crystal & symmetry & system & functional & remark & result & expt. \\
\hline
WTiBi$_{2}$O$_{8}$ & C2 & - & GGA-PBEsol & - & theoretical width of the largest electronic gap close to E$_{F}$ 2.040 eV; theoretical HOMO-LUMO gap 2.040 eV & - \\
CdLu$_{2}$S$_{4}$ & I4$_{1}$/amd & - & HSE06@PBE & - & theoretical width of the largest electronic gap close to E$_{F}$ 2.134 eV; theoretical HOMO-LUMO gap 2.134 eV & CdLu2S4 (Fd-3m): band gap 2.5 eV (powder, 300 K, optical) \\
Cd2SeTe & R3m & Zn substituting for Cd (next to 1 Se and 3 Te), 1 in 14 & GGA-PBEsol & - & theoretical width of the largest electronic gap close to E$_{F}$ 0.215 eV; theoretical HOMO-LUMO gap 0.215 eV & - \\
Sn$_{2}$SeS$_{3}$ & - & 2D sheet & GGA-PBE & - & theoretical width of the largest electronic gap close to E$_{F}$ 1.230 eV; theoretical HOMO-LUMO gap 1.230 eV & - \\
GaAlN$_{2}$ & P$\bar{4}$m2 & neutral gallium vacancy, simulation box of 32 atoms & r2SCAN0 & doubtful: the cell, or its vacuum, may be too small for this result & theoretical width of the largest electronic gap close to E$_{F}$ 2.121 eV; theoretical HOMO-LUMO gap 2.121 eV; M$_{tot}$ per cell 1 μB; largest on-site spin moment 0.384 μB & - \\
GaIn$_{3}$O$_{6}$ & R3 & - & LAK & - & theoretical width of the largest electronic gap close to E$_{F}$ 2.084 eV; theoretical HOMO-LUMO gap 2.084 eV & - \\
In3GaSe4 & P3m1 & S substituting for Se (site 4 of 4), 1 in 16 & HSE06@PBE & - & theoretical width of the largest electronic gap close to E$_{F}$ 1.025 eV; theoretical HOMO-LUMO gap 1.025 eV & - \\
ZnMgCl$_{4}$ & P2/m & neutral zinc vacancy, simulation box of 24 atoms & PBE+D3(BJ) & - & theoretical width of the largest electronic gap close to E$_{F}$ 4.325 eV; theoretical HOMO-LUMO gap 0.000 eV & - \\
ZnMgO$_{2}$ & P4/mmm & neutral magnesium-on-zinc antisite, 32-atom simulation cell, -0.75% equibiaxial strain parallel to (001) & WC & - & theoretical width of the largest electronic gap close to E$_{F}$ 1.878 eV; theoretical HOMO-LUMO gap 1.878 eV & Mg0.5Zn0.5O (alloy): band gap 4.5 eV (film, metastable solid solution) \\
MgZn3O4 & P3m1 & Y substituting for Mg, 1 in 4 & mBJ & - & theoretical width of the largest electronic gap close to E$_{F}$ 2.588 eV; theoretical HOMO-LUMO gap 0.000 eV & Mg0.25Zn0.75O (alloy, wurtzite, P63mc): band gap 3.8 eV (film, 300 K, optical absorption) \\
MgHgZn3S5 & Cm & - & GGA-PBE & - & theoretical width of the largest electronic gap close to E$_{F}$ 0.936 eV; theoretical HOMO-LUMO gap 0.936 eV & - \\
AlGaIn4N6 & P3m1 & neutral N monovacancy (VN) (site 6 of 6), 36-atom cell & r²SCAN & - & theoretical width of the largest electronic gap close to E$_{F}$ 0.820 eV; theoretical HOMO-LUMO gap 0.000 eV & - \\
In3AlP3As & Pm & neutral In vacancy (site 1 of 3), 32-atom cell & HSE & doubtful: the step to a band edge, which was taken from another method's bands, may not hold here & theoretical width of the largest electronic gap close to E$_{F}$ 0.898 eV; theoretical HOMO-LUMO gap 0.313 eV & - \\
Zn2SSe & P3m1 & - & r2SCAN0 & - & theoretical width of the largest electronic gap close to E$_{F}$ 3.450 eV; theoretical HOMO-LUMO gap 3.450 eV & - \\
Zn$_{2}$Hg$_{2}$CdTe$_{5}$ & Cm & neutral mercury-on-zinc antisite (site 2 of 2), simulation box of 30 atoms & PBE0 & - & theoretical width of the largest electronic gap close to E$_{F}$ 1.931 eV; theoretical HOMO-LUMO gap 1.931 eV & - \\
orthorhombic BaI2 & Pnma & - & revPBE+D3(BJ) & - & theoretical width of the largest electronic gap close to E$_{F}$ 3.732 eV; theoretical HOMO-LUMO gap 3.732 eV & - \\
Ge2SiN4 & P21/m & neutral Si-on-Ge antisite (site 2 of 2), 28-atom cell & PBE0@PBE & - & theoretical width of the largest electronic gap close to E$_{F}$ 5.259 eV; theoretical HOMO-LUMO gap 5.259 eV & - \\
AlGa$_{2}$InO$_{6}$ & Cm & neutral aluminum-on-gallium antisite (4-fold site), simulation box of 30 atoms & HSE06@PBE & - & theoretical width of the largest electronic gap close to E$_{F}$ 3.332 eV; theoretical HOMO-LUMO gap 3.332 eV & - \\
WSSe & Pm & - & PBE0@PBE & - & theoretical width of the largest electronic gap close to E$_{F}$ 2.053 eV; theoretical HOMO-LUMO gap 2.053 eV & WSSe (P3m1): optical gap 1.84 eV (film, 1 layer, photoluminescence band centre) \\
cesium hexachloroplatinate & Fm$\bar{3}$m & - & BLYP & - & theoretical width of the largest electronic gap close to E$_{F}$ 2.015 eV; theoretical HOMO-LUMO gap 2.015 eV & optical gap 2.16 eV (powder) \\
Zn$_{3}$Hg$_{2}$S$_{2}$Te$_{3}$ & Cm & aluminum incorporated on the zinc sublattice (site 1 of 3), 1 out of 9 & HSE06+D3(BJ) & - & theoretical width of the largest electronic gap close to E$_{F}$ 0.485 eV; theoretical HOMO-LUMO gap 0.000 eV & - \\
SnGe$_{3}$Se$_{3}$Te & Pm & phosphorus incorporated on the selenium sublattice (next to 3 Ge), 16.7% P doping & WC & - & theoretical width of the largest electronic gap close to E$_{F}$ 0.444 eV; theoretical HOMO-LUMO gap 0.000 eV & - \\
Cd3ZnS2Te2 & Cmm2 & - & GGA-PBE & - & theoretical width of the largest electronic gap close to E$_{F}$ 0.531 eV; theoretical HOMO-LUMO gap 0.531 eV & - \\
Zn5SSe4 & Cm & neutral Zn vacancy (site 5 of 5), 30-atom cell & PBEsol+D3 & - & theoretical width of the largest electronic gap close to E$_{F}$ 1.256 eV; theoretical HOMO-LUMO gap 0.000 eV & ZnS0.2Se0.8 (P63mc): band gap 2.84 eV (nanostructure, UV-vis absorption edge) \\